LaNiAl4Ge2 (R-3m), -2% biaxial strain in the (0001) plane by r2SCAN => atomic volume 18.9 Å³ per atom
Cu2SnCl6 (R3), -3% biaxial strain in the (0001) plane by rVV10 => atomic volume 22.6 Å³ per atom
Zn4GaSi (Pmmm) by r2SCAN+SOC => atomic volume 15.0 Å³ per atom
LiRb2TeF (P4/mmm, tetragonal) by r2SCAN => atomic volume 29.0 Å³ per atom
Hf2TiPt9 (P-3m1, trigonal) by HISS => atomic volume 15.5 Å³ per atom
LuNi2Si2 (I4/mmm), +2% uniaxial strain along [100] by r2SCAN => atomic volume 14.4 Å³ per atom
Ga4SiGeSe2 (I-4, tetragonal) by r2SCAN+D3(BJ) => atomic volume 23.1 Å³ per atom
HP-Bi2O3 (P31c) by r2SCAN => atomic volume 16.0 Å³ per atom; vs experimental value: Bi2O3 (P-421c): volume 16.91 Å³/atom (diffraction)